DFT results

Mn2AuTe6 (No. 14); r²SCAN; bulk modulus 44 GPa
Na2Mo2O7 (Cmce); r²SCAN; bulk modulus 51 GPa
TaN (No. 194); r²SCAN; bulk modulus 360 GPa [experiment: TaN (P-6m2): bulk modulus = 351 GPa (powder, in situ high-pressure X-ray diffraction)]
KBaScWO6 (No. 216); GGA-PBEsol; bulk modulus 159 GPa
ReCoNi12Zn2 (No. 123); r²SCAN; bulk modulus 222 GPa
Cu2SiSe3 (No. 14); r2SCAN+rVV10; bulk modulus 55 GPa
Ge3Ir2Te3 (No. 148); r²SCAN; bulk modulus 105 GPa
ZnMo2O4 (No. 15); r2SCAN+U; bulk modulus 168 GPa
Ti2Cr7FeAs6S2 (P-1); GGA-PBEsol; bulk modulus 146 GPa
NaLaTa2O7 (No. 74); r²SCAN; bulk modulus 162 GPa
InAlO3 (No. 148); r²SCAN; bulk modulus 210 GPa
CsPb26HSe26 (No. 225); r²SCAN; bulk modulus 47 GPa